First-principles data

## NaSb (space group P21/c)
r2SCAN+rVV10 results
V/N: 29.2 Å³ per atom
experimental value: volume = 29.80 Å³/atom (diffraction)

## Mg4Al6O12Te (space group I-43m)
r2SCAN results
V/N: 14.3 Å³ per atom

## Sr3B2O6 (space group R-3c)
r2SCAN results
V/N: 13.5 Å³ per atom
experimental value: volume = 13.48 Å³/atom (diffraction)

## HfY4N5 (space group R-3m)
r2SCAN results
V/N: 13.9 Å³ per atom

## Pd3Ba4 (space group C2/m)
r2SCAN results
V/N: 35.7 Å³ per atom

## SnCu2Se2S (space group Cmc21)
HSE06+D3 results
V/N: 21.4 Å³ per atom

## AuSrSb (space group P63/mmc)
r2SCAN+rVV10 results
V/N: 27.7 Å³ per atom
experimental value: volume = 27.40 Å³/atom (diffraction)

## BiPt2Er5 (space group I4/mcm)
r2SCAN+rVV10 results
V/N: 24.7 Å³ per atom

## Co5O8 (space group C2/m)
r2SCAN results
V/N: 9.5 Å³ per atom

## WTa4 (space group I4/m)
PBEsol results
V/N: 17.2 Å³ per atom

## Ca3Al2P4 (space group C2/c)
HSE06 results
V/N: 22.3 Å³ per atom

## CdAg2GeS4 (space group Pc)
HSE06 results
V/N: 23.4 Å³ per atom

## Pd2Si (space group I4/mmm)
r2SCAN results
V/N: 15.3 Å³ per atom
experimental value: Pd2Si (P-62m): volume = 13.94 Å³/atom (diffraction)

## In3Hg3Sc2 (space group Pmmm)
r2SCAN+rVV10 results
V/N: 21.5 Å³ per atom

## MoAl2O6 (space group P42/mnm)
r2SCAN+rVV10 results
V/N: 9.5 Å³ per atom

## Ti3Nb13 (space group Amm2)
r2SCAN results
V/N: 17.9 Å³ per atom